{"compound": "L21 MnPd2In", "system": "biaxially strained by -0.75% in the (001) plane", "method": "LDA", "electronic density of states near the Fermi level (within about 0.2 eV) [states/eV per atom]": 0.508, "avg. Fermi velocity vF [10⁵ m/s]": 6.180, "spin polarisation of the electronic states near the Fermi level [%]": -26.43, "maximum spin magnetic moment on a single atom [μB]": 3.658, "strain energy per atom [meV atom⁻¹]": 0.409, "average in-plane stress (tensile positive) [GPa]": -0.302, "expt.": "unstrained MnPd2In (Fm-3m): ordered moment = 4.3 μB (powder, for Mn, neutron diffraction)"}